Calculated properties

[SCAN] Cl6 In1 Na3 (R3) (remark: doubtful: it includes the strain energy of another functional's geometry): ΔEf = -1.81 eV atom⁻¹
[DFT-HSE06] Ba1 Cu1 Sc1 Se3 (Cmcm), uniaxially strained by +1.5% along [100]: calculated minimum direct band gap = 1.852 eV
[DFT (LDA)] La2Li3AlSn4 (P-4m2), on the lattice of La2Ag3AlSn4: calculated bandgap = 0.00 eV
[DFT-PBEsol] GeSe (P63/mmc), -1.2% biaxial strain in the (10-10) plane: atomic volume = 21.4 Å³/atom [measured: unstrained GeSe (Pnma): volume 22.57 Å³/atom (diffraction)]
[BEEF-vdW] Ti6Ga2C (Fm-3m): magnetic moment per atom = 0.23 μB/atom
[DFT-PBEsol] In1 Sc2 Te1 (P6_3/mmc), cell parameters taken from Sc2InSe: N(E) within ~0.2 eV of EF = 0.603 states/eV per atom, arithmetic mean of the Voigt and Reuss shear moduli = 40.41 GPa, Hill-averaged Young's modulus = 107.3 GPa, elastic modulus C11 = 131.1 GPa, elastic modulus C12 = 77.79 GPa, elastic modulus C13 = 94.44 GPa
[optB88-vdW] Ir1 Rh1 Sc3 Sn1 (I4/mmm): calculated bandgap = 0.00 eV
[DFT-PBEsol] C3 K1 Mn1 N3 (Fm-3m): N(E) within ~0.4 eV of EF = 0.233 states/eV per atom, spin polarization ratio near the Fermi energy = -90.53 %, maximum spin magnetic moment on a single atom = 1.439 Bohr magnetons
[DFT-r2SCAN] Zn2Cd3S3Te2 (R3m) (remark: doubtful: the gap is so narrow that the bands may be inverted): directional harmonic mean hole mass ⟨1/mh*⟩⁻¹ = 0.293 m_0
[vdW-DF2] Ti2S3Se (P3m1) (remark: doubtful: the gap is so narrow that the bands may be crossed or inverted): calculated minimum direct band gap = 0.570 eV
[DFT-r2SCAN] TaFe6Ga (P4/mmm), -3% uniaxial strain along [001]: N(E) within ~0.2 eV of EF = 0.435 states/eV per atom, spin polarization ratio near the Fermi energy = -57.89 %, maximum spin magnetic moment on a single atom = 2.323 Bohr magnetons
[DFT-HSE06] Cd2 S3 Te1 Zn2 (Cm): ΔEf = -0.75 eV atom⁻¹
[DFT-HSE06] Cl4 Cu4 I2 Rb1 Tl1 (Pm): volumetric mass density = 4.595 g cm⁻³, mean distance to the closest neighbouring atom = 2.558 Å, a-axis lattice constant = 7.515 Å, cell length b = 5.478 Å, c lattice constant = 8.839 Å, lattice angle β of the conventional cell = 111.1 degrees
[DD-r²SCANH] Cs2 Ni1 Te2 (C2/m): calculated bandgap = 1.63 eV
[DFT (LDA)] V4PbC2As (P-6m2): N(E) within ~0.2 eV of EF = 0.718 states/eV per atom
[MACE-MPA-0 (machine-learned potential)] C2 Si7 Sn1 (Cm), (001) plane strained biaxially by +1.6%, remaining dimensions unchanged: E_strained − E_unstrained = 5.121 meV/atom, half-trace of the in-plane stress tensor (compression negative) = 2.861 GPa